First-principles data

β-Sn3N4 [P63/m], (0001) surface, 3.5 Å film
functional: LDA
E_vac − E_VBM: 6.36 eV
observed: Sn3N4 (Fd-3m): ionisation energy = 5.9 eV (film)

Bi3SbS3Te3 [Pm]
functional: PBE+D3(BJ)
mean interlayer d-spacing: 9.697 Å

PtPd, film, in (100) orientation,, about 9 Å thick ({111} on the underlying cubic axes)
functional: PW91
calculated band-gap energy: 0.00 eV

GaScN2 [R3m], (11-20) surface, 8.3 Å film
functional: LDA
CBM depth below vacuum: 2.74 eV

BaSeS [Cc], (010) surface, 9.8 Å film
functional: PBEsol+D3(BJ)
remark: doubtful: it includes the strain energy of another functional's geometry
surface energy σ: 0.75 J/m2

cubic BaZrO3, point defect N_O, 4.76% N
functional: PBEsol
net μ_spin per cell: 1 μ_B

BaCd2P2 [P-3m1], point defect S_P, 1 in 12
functional: r2SCAN
energy of substitution: -0.36 eV

GaN(10-10) surface, 5.5 Å film
functional: LDA
E_vac − E_VBM: 5.99 eV
observed: GaN (P63mc): ionisation energy = 7.5 eV (p-type; sum of electron affinity and band gap)

ordered NiGe0.5Si0.5(010) surface [Pmc2_1], 11.5 Å film
functional: r2SCAN
work function Φ: 4.40 eV

AlCu [P4/mmm], neutral point defect V_Al, under +1.5% of biaxial strain in the (001) plane, 32-atom cell
functional: WC
N(E) within ~0.4 eV of EF: 0.277 states/eV per atom

WPb2 [P6222], (0001) surface, 10.2 Å film
functional: PBE
surface energy σ: 0.45 J/m2

Mg2GeSiO6 [R3]
functional: PBE
formation energy per atom: -2.42 eV/atom